Computed values

PET-OMAD-S (machine-learned potential) run on NbMo (space group No. 221), -2% axial strain in the [110] direction finished: atomic volume = 16.2 A^3/atom
OFR2 run on Rh (space group No. 225) finished: atomic volume = 13.6 A^3/atom; vs observed: volume 13.75 Å³/atom (diffraction)
HSE06+D3 run on C14H14N4O6 (space group P-1), +2.4% uniaxial strain along [010] finished: atomic volume = 9.0 A^3/atom; vs observed: unstrained C14H14N4O6 (P-1): volume 9.09 Å³/atom (100 K, diffraction)
r²SCAN run on YCu2GeP (space group No. 107) finished: atomic volume = 15.9 A^3/atom
PET-OMat-S (machine-learned potential) run on CsLaAs (space group No. 44) finished: atomic volume = 37.0 A^3/atom
r²SCAN run on PuNi5 (space group P6/mmm), +0.5% biaxial strain in the (0001) plane (remark: doubtful) finished: atomic volume = 13.4 A^3/atom; vs observed: unstrained PuNi5 (P6/mmm): volume 13.62 Å³/atom (diffraction)
r2SCAN+D3(BJ) run on TeSe3O8 (space group No. 6), -1% axial strain in the [010] direction finished: atomic volume = 14.2 A^3/atom
r²SCAN run on hexagonal La2O3 (space group No. 164) finished: atomic volume = 16.4 A^3/atom; vs observed: La2O3 (Ia-3): volume 18.62 Å³/atom (diffraction)
MACE-MPA-0 (machine-learned potential) run on cubic CaTiO3 finished: atomic volume = 11.8 A^3/atom; vs observed: CaTiO3 (Pnma): volume 11.18 Å³/atom (298 K, diffraction)
GGA-PBEsol run on CoAl3 (space group No. 194), +0.75% axial strain in the [0001] direction finished: atomic volume = 13.8 A^3/atom
SevenNet-0 (machine-learned potential) run on K2CuAgHf2O6 (space group No. 38) finished: atomic volume = 16.8 A^3/atom
r2SCAN+SOC run on Ba2PtCu (space group No. 160), (0001)-plane biaxial strain: -0.75% finished: atomic volume = 36.4 A^3/atom